SrV2O6 (Pbcn) was studied in r2SCAN, where its bulk modulus B0 equals 100 GPa.

Co3PtO6 (P2/m) was studied in r2SCAN, where its bulk modulus B0 equals 223 GPa.

VCo4Be3 (R-3m) was studied in r2SCAN, where its bulk modulus B0 equals 202 GPa.

Sr4Bi2O (I4mm) was studied in r2SCAN, where its bulk modulus B0 equals 38 GPa.

Within PBEsol, Zr4In2N (I4_1/amd) is found to have a bulk modulus B0 of 128 GPa.

Experimentally, CaMnO3 (orthorhombic perovskite, Pnma) has a bulk modulus of 195 GPa (300 K, synchrotron powder XRD in diamond anvil cell). Within r2SCAN+U, calcium manganite (R-3) is found to have a bulk modulus B0 of 150 GPa.

Ca2RuH6 (Fm-3m) was studied in r2SCAN, where its bulk modulus B0 equals 61 GPa.

Within r2SCAN, MnFeCo2 (Fm-3m) is found to have a bulk modulus B0 of 200 GPa.

Within r2SCAN, DyAuIn2 (I4/mmm) is found to have a bulk modulus B0 of 75 GPa.

Within r2SCAN+U, Ca4Cu2O7 (P2_1/c) is found to have a bulk modulus B0 of 115 GPa.

Ga4SnSb2Se (I-4) was studied in r2SCAN, where its bulk modulus B0 equals 51 GPa.

ruarsite (RuAsS) (P2_1/c) was studied in r2SCAN+rVV10, where its bulk modulus B0 equals 171 GPa.

Within r2SCAN, ordered Hg0.5Zn0.5SiP2 (I-4) is found to have a bulk modulus B0 of 89 GPa.

Within r2SCAN, PrGeSi (Imma) is found to have a bulk modulus B0 of 76 GPa.

EuPaS4 (I41/amd) was studied in r2SCAN, where its bulk modulus B0 equals 81 GPa.

Ba3Ru2O9 (R-3c) was studied in r2SCAN, where its bulk modulus B0 equals 79 GPa.